{"compound": "B₂GdRh₃", "space_group": "P6/mmm", "method": "GGA-PBE", "max. atomic moment [Bohr magnetons]": 6.98, "net magnetization [T]": 1.02, "absolute spin polarisation at the Fermi level [%]": 6, "energy advantage of parallel spin alignment over the best alternative arrangement [meV per magnetic atom]": 4, "measured": "saturation moment per atom 1.283 μB"}
{"compound": "Na₁₅P₃U₂", "space_group": "R-3m", "method": "r²SCAN", "remark": "the magnetic order is undecided", "max. atomic moment [Bohr magnetons]": 1.99, "net magnetization [T]": 0.07, "absolute spin polarisation at the Fermi level [%]": 32, "energy advantage of parallel spin alignment over the best alternative arrangement [meV per magnetic atom]": 0.0}
{"compound": "KLaO₆ReTi", "space_group": "C2/m", "method": "r²SCAN", "max. atomic moment [Bohr magnetons]": 1.20, "net magnetization [T]": 0.00, "energy advantage of parallel spin alignment over the best alternative arrangement [meV per magnetic atom]": -144}
{"compound": "Cl₆TcW", "space_group": "C2/m", "method": "r2SCAN+U+rVV10", "max. atomic moment [Bohr magnetons]": 1.89, "net magnetization [T]": 0.00, "energy advantage of parallel spin alignment over the best alternative arrangement [meV per magnetic atom]": -17}
{"compound": "H₂NiO₄Pt", "space_group": "Fdd2", "method": "r2SCAN+U", "max. atomic moment [Bohr magnetons]": 1.68, "net magnetization [T]": 0.00, "energy advantage of parallel spin alignment over the best alternative arrangement [meV per magnetic atom]": -9}
{"compound": "N₆TaU₂W", "space_group": "C2/m", "method": "r²SCAN", "max. atomic moment [Bohr magnetons]": 1.29, "net magnetization [T]": 0.00, "absolute spin polarisation at the Fermi level [%]": 0.0, "energy advantage of parallel spin alignment over the best alternative arrangement [meV per magnetic atom]": -13}
{"compound": "CoMgSe₂", "space_group": "P-4m2", "method": "r²SCAN", "max. atomic moment [Bohr magnetons]": 2.33, "net magnetization [T]": 0.00, "energy advantage of parallel spin alignment over the best alternative arrangement [meV per magnetic atom]": -124}
{"compound": "RbAgP", "space_group": "P63/mmc", "method": "r2SCAN+rVV10", "remark": "the magnetic order is undecided", "max. atomic moment [Bohr magnetons]": 0.10, "net magnetization [T]": 0.03, "absolute spin polarisation at the Fermi level [%]": 55, "energy advantage of parallel spin alignment over the best alternative arrangement [meV per magnetic atom]": 4}
{"compound": "Cr₂CsFeO₈", "space_group": "P-3", "method": "r2SCAN+U", "max. atomic moment [Bohr magnetons]": 4.00, "net magnetization [T]": 0.00, "energy advantage of parallel spin alignment over the best alternative arrangement [meV per magnetic atom]": -4}
{"compound": "CsGdS₂", "space_group": "P6₃/mmc", "method": "GGA-PBE", "max. atomic moment [Bohr magnetons]": 6.89, "net magnetization [T]": 0.00, "energy advantage of parallel spin alignment over the best alternative arrangement [meV per magnetic atom]": -4}
{"compound": "Cl₄FeH₄N", "space_group": "I4₁/a", "method": "r2SCAN+rVV10", "max. atomic moment [Bohr magnetons]": 3.80, "net magnetization [T]": 0.00, "energy advantage of parallel spin alignment over the best alternative arrangement [meV per magnetic atom]": -2}
{"compound": "AlFe₂Mn₂", "space_group": "I4/mmm", "method": "r²SCAN", "max. atomic moment [Bohr magnetons]": 3.40, "net magnetization [T]": 0.00, "absolute spin polarisation at the Fermi level [%]": 0.0, "energy advantage of parallel spin alignment over the best alternative arrangement [meV per magnetic atom]": -131}